WO3 (P4/nmm), -0.75% biaxial strain in the (001) plane; PBEsol; volume 14 Å³/atom; vs experimental value: unstrained WO3 (P4/nmm): volume 13.83 Å³/atom (diffraction)
Ru$_2$NbSr$_3$O$_9$ (Cmmm), +1% biaxial strain in the (001) plane; MACE-MPA-0 (machine-learned potential); volume 13 Å³/atom
In$_2$KCP (P4mm), -2.25% biaxial strain in the (110) plane; PBE; volume 25 Å³/atom
Pt5InAs (P4/mmm), +3% biaxial strain in the (100) plane; MACE-MPA-0 (machine-learned potential); volume 17 Å³/atom
wurtzite AlP (P63mc); RPBE+D3; volume 21 Å³/atom
ZrSi$_5$N$_8$ (I$\bar{4}$); PET-OMat-S+D3(BJ) (machine-learned potential); volume 11 Å³/atom
VReAsP (P3m1), at 1.5 GPa; r²SCAN; volume 14 Å³/atom
BiTe (Fm-3m), +0.5% biaxial strain in the (110) plane; PBE; volume 34 Å³/atom; vs experimental value: unstrained BiTe (Fm-3m): volume 33.85 Å³/atom (diffraction)
NbHfO₄ (No. 115); MACE-MPA-0 (machine-learned potential); volume 11 Å³/atom
NaMgNdHg (F-43m), -1% uniaxial strain along [001]; r²SCAN (remark: not the ground state); volume 28 Å³/atom
BaSnHf2O6 (P4/mmm); PBEsol; volume 14 Å³/atom
AuCu3-type Sn$_3$Th (Pm$\bar{3}$m); PET-MAD-S 1.6 (machine-learned potential); volume 26 Å³/atom; vs experimental value: volume 26.31 Å³/atom (diffraction)
ordered Zr$_{0.25}$Ti$_{0.75}$N (Cmmm), +1% uniaxial strain along [100]; r²SCAN; volume 10 Å³/atom
Ge4STe3 (Pm), -1% uniaxial strain along [001]; rev-vdW-DF2; volume 26 Å³/atom
ordered ZnSn$_{0.5}$Ge$_{0.5}$O$_3$ (R3), +1.5% biaxial strain in the (0001) plane; PBE; volume 11 Å³/atom
FeCoMnNi (Pmmm); PET-OMat-S (machine-learned potential); volume 11 Å³/atom